First-principles data

1. Cl2La2SSe (space group Pmn21, orthorhombic): SevenNet-l3i5 (machine-learned potential) bulk modulus B 57 GPa
2. S3SbY4 (space group Cmmm, orthorhombic): MACE-MPA-0 (machine-learned potential) enthalpy of formation -1.75 eV atom⁻¹
3. Mo3S2Se6V (space group P3m1, trigonal): r2SCAN+D3(BJ) enthalpy of formation -0.84 eV atom⁻¹
4. Cu2SSe3SiZn (space group Cm, monoclinic), +1.6% isotropic strain within the (001) plane: PBE0 calculated Eg^dir 2.341 eV, strain energy Es 2.886 meV atom⁻¹, direction-averaged in-plane stress σip (positive for tension) 1.384 GPa
5. AgSi (space group Immm, orthorhombic): DFT-PBEsol enthalpy of formation 0.19 eV atom⁻¹
6. BaCO3 (space group C2/m, monoclinic): DFT-PBEsol cell volume per atom 15.3 A^3/atom; vs lab value: BaCO3 (Pnma): volume 15.23 Å³/atom (diffraction)
7. CHfNZr (space group Pmma, orthorhombic): DFT-r2SCAN EPC constant λ 0.989, conduction-electron mean free path at 300 K 3.562 nm
8. Cd2CsKPo2S (space group Cm, monoclinic), +3.6% isotropic strain within the (001) plane: r2SCANh calculated energy band gap 1.78 eV
9. Hf2OSn2 (space group P4/mmm, tetragonal): DFT-PBEsol wavenumber of the lowest-lying optical phonon at the Brillouin zone centre (negative if imaginary) 25.17 cm-1
10. CoPt8 (space group I4/mmm, tetragonal): PET-OMat-S (machine-learned potential) wavenumber of the lowest-lying optical phonon at the Brillouin zone centre (negative if imaginary) 86.03 cm-1
11. Sc2NiPtSb2 (space group P-4m2): DFT-PBEsol bulk modulus B 119 GPa
12. hexagonal OZr (space group P-62m, hexagonal), [0001]–[1-100] shear strain: +3.6%: DFT-r2SCAN nearest-neighbor distance averaged over all atoms 2.171 angstrom, smallest first-neighbour distance of oxygen 2.143 angstrom, d_max from O to its first coordination shell 2.303 angstrom
13. CaCo2BP (space group I4mm): DFT-r2SCAN enthalpy of formation -0.61 eV atom⁻¹
14. Cd2ZnSSe2 (space group P3m1): MACE-MPA-0 (machine-learned potential) enthalpy of formation -0.66 eV atom⁻¹
15. Al6CoLa (space group P4/mmm, tetragonal): DFT-r2SCAN ρ 4.032 g/cm^3, nearest-neighbor distance averaged over all atoms 2.574 angstrom, cell length a 4.205 angstrom, c lattice constant 8.378 angstrom, mean distance d_avg of the 8 nearest atoms from the Co site 2.470 angstrom
16. AlCu2GaS2Se2 (space group C2, monoclinic): DFT-HSE06 calculated Eg^dir 2.182 eV
17. Si2Sn (space group P4/nmm, tetragonal): DFT (LDA) enthalpy of formation 0.26 eV atom⁻¹
18. wurtzite TeZn (space group P63mc, hexagonal), [0001]–[1-100] shear strain: +1.12%: DFT-r2SCAN nearest-neighbor distance averaged over all atoms 2.644 angstrom, smallest first-neighbour distance of zinc 2.643 angstrom, d_max from Zn to its first coordination shell 2.652 angstrom
19. Mn2Fe2HfZrSi4 (space group C222): SOGGA calculated energy band gap 0.00 eV
20. AsFS3Se2 (space group P1, triclinic): r2SCAN+D3(BJ) calculated energy band gap 0.92 eV
21. CoNi2 (space group I4/mmm, tetragonal), +1% isotropic strain within the (001) plane: DFT-PBEsol (remark: without LO-TO splitting) highest-frequency Γ mode without LO–TO splitting 287 cm-1
22. S2Te2TiW (space group P-6m2, hexagonal): r2SCAN+rVV10 cell volume per atom 22.3 A^3/atom
23. Al5Ba (space group P6/mmm, hexagonal), at the lattice parameters of BaGa5: DFT-PBEsol resistivity ρ at 300 K 21.2 μΩ cm
24. Na8Se3O (space group Pm-3m): DFT-PBEsol bulk modulus B 28 GPa
25. AuCsSeTe2 (space group C2/c, monoclinic): vdW-DF-cx calculated energy band gap 0.73 eV
26. Cr4MoSc (space group F-43m, cubic): DFT (LDA) density of states N(E) averaged over approximately EF ± 0.2 eV 0.678 states/eV per atom
27. NPdTi2 (space group R3m, rhombohedral): DFT-PBEsol wavenumber of the lowest-lying optical phonon at the Brillouin zone centre (negative if imaginary) 81.51 cm-1, e-ph resistivity at 300 K (I ∥ ab) 32.75 μΩ cm, ρc (phonon-limited, 300 K) 108.3 μΩ cm, EPC constant λ 0.518, conduction-electron mean free path at 300 K 3.416 nm
28. BaBi2LaPt2 (space group P-3m1, trigonal): DFT-PBEsol elastic stiffness constant C33 56.45 GPa, elastic stiffness constant C44 25.04 GPa, Voigt-Reuss-Hill Poisson ratio ν_VRH 0.375, aggregate compressional wave velocity VP 2.850 km/s, isotropic aggregate VS 1.276 km/s, elastic-constant Debye temperature TD 141.0 K
29. GdNaSe2 (space group R-3m, rhombohedral), ε_biax = -2.4% in the (0001) plane, all other strains zero: DFT-r2SCAN maximum local spin moment 7.017 Bohr magnetons, strain energy Es 11.38 meV atom⁻¹, direction-averaged in-plane stress σip (positive for tension) -3.063 GPa
30. BiCoS (space group Pmn21, orthorhombic), +1.5% isotropic strain within the (010) plane: SevenNet-l3i5 (machine-learned potential) cell volume per atom 18.8 A^3/atom
31. monoclinic wolframite-type CuO4W, +2% isotropic strain within the (010) plane: DFT-r2SCAN (remark: not the ground state; without LO-TO splitting) highest-frequency Γ mode without LO–TO splitting 913 cm-1; vs lab value: unstrained CuO4W (P-1): highest zone-centre phonon 905.9 cm⁻¹ (single crystal, Raman scattering)
32. AlPb (space group P4/mmm, tetragonal): DFT-PBEsol bulk modulus B 53 GPa